Computed values

r²SCAN+D3(BJ) gives Tl2Al2Se3Te (No. 6) a conduction-band effective mass of 0.20 m0. r2SCAN predicts that B20 chromium monogermanide (uniaxial strain ∥ [111]: +1.5%) (remark: doubtful) has an average volume per atom of 14 Å³ per atom. HSE06 gives Ag2CoSnS4 (silver cobalt tin sulfide) (No. 82) ((001)-plane biaxial strain: +1%) an average volume per atom of 23 Å³ per atom. r2SCAN gives CaCrF6 (calcium chromium fluoride) (No. 148) a volumetric mass density of 2.991 g cm⁻³, an average distance from each atom to its closest neighbor of 1.879 Å, a unit-cell edge length c of 14.23 Å and a ⟨d⟩ from the Ca site to its 6 NNs of 2.262 Å. Experiment gives it a = 5.336, c = 14.153 Å (diffraction). rVV10 predicts that Ta4MoSSe9 (No. 160) has an average volume per atom of 22 Å³ per atom. HISS gives intermetallic NbWMo4 (No. 65) (remark: without LO-TO splitting) a highest-frequency Γ mode without LO–TO splitting of 307 cm-1. r²SCAN+SOC predicts that intermetallic TiAuAl (No. 194) ((10-10)-plane biaxial strain: +0.75%) has an electronic density of states near the Fermi level (within about 0.2 eV) of 0.865 states/eV per atom, an energy relative to the unstrained structure of 1.357 meV per atom and an average in-plane stress (σxx + σyy)/2 (tensile > 0) of 1.814 GPa. LAK gives Ta3Ir3Ge2Si (No. 189) a calculated band gap Eg of 0.0 eV. r2SCAN predicts that intermetallic HfAuZn4 (No. 191) (uniaxial strain ∥ [0001]: -1.6%) has an avg. transverse strain εT of 0.420 %. LDA gives BiTeF (No. 186) a hole eff. mass (directional harmonic avg.) of 0.364 m0, a Hill-averaged shear modulus GH of 8.94 GPa, a Young's modulus E in the Hill approximation of 24.87 GPa, an elastic tensor component C11 of 78.06 GPa and an elastic tensor component C12 of 30.43 GPa. r2SCAN predicts that Ru3Si (ruthenium silicide) (No. 225) has a total magnetic moment per atom of 0.8 μB per atom. r2SCAN gives Sc6Bi2SbTe3 (No. 12) (under biaxial strain of -4.5% in the (001) plane, other dimensions fixed) an electronic density of states near the Fermi level (within about 0.4 eV) of 0.487 states/eV per atom, an energy relative to the unstrained structure of 53.40 meV per atom and an average in-plane stress (σxx + σyy)/2 (tensile > 0) of -8.039 GPa. r2SCAN gives intermetallic Fe6Pt5Ni (No. 71) an electronic density of states near the Fermi level (within about 0.4 eV) of 0.623 states/eV per atom, a degree of spin polarisation around EF of -54.65 % and a largest local magnetic moment (spin contribution) of 3.256 μB. HSE06 predicts that NaGeBiTe3 (No. 156) has a calculated Eg^dir of 1.547 eV and a hole eff. mass (directional harmonic avg.) of 0.440 m0. RPA@r²SCAN predicts that intermetallic CaPt4Ag (No. 216) (remark: doubtful: it includes the strain energy of another functional's geometry) has a formation enthalpy of -0.5 eV/atom. MACE-MPA-0 (machine-learned potential) gives Ti2Nb2Si3 (titanium niobium silicide) (No. 166) an elastic tensor component C11 of 124.0 GPa, an elastic tensor component C12 of 122.5 GPa, an elastic tensor component C13 of 116.3 GPa, an elastic tensor component C33 of 146.6 GPa and an elastic tensor component C44 of 29.61 GPa. PBEsol gives CoRhNi4Zn2C2 (I4/mmm) an average volume per atom of 11 Å³ per atom. LDA predicts that intermetallic V2WMo2 (No. 166) (remark: doubtful: it includes the strain energy of another functional's geometry) has a formation enthalpy of -0.1 eV/atom. PBEsol predicts that AlRuNi2C (aluminum ruthenium nickel carbide) (No. 123) has a bulk modulus K of 242 GPa. r²SCAN+rVV10 gives SiO2 (silicon dioxide) (No. 182) an average volume per atom of 15 Å³ per atom. Experiment gives SiO2 (P3221) a volume of 12.56 Å³/atom (diffraction). SevenNet-l3i5 (machine-learned potential) gives VCr2MgB4 (vanadium chromium magnesium boride) (No. 47) a formation enthalpy of -0.5 eV/atom. SCAN gives Sb2Ga2S5Se (No. 5) a hole eff. mass (directional harmonic avg.) of 0.904 m0. PBEsol predicts that Li6MoO6 (lithium molybdenum oxide) (No. 148) (remark: doubtful) has a hole eff. mass (directional harmonic avg.) of 2.242 m0. r2SCAN predicts that ordered Mg0.5Zn0.5Pd (No. 123) (P4/mmm chemical order, 33% hetero-pairs) has an average volume per atom of 15 Å³ per atom.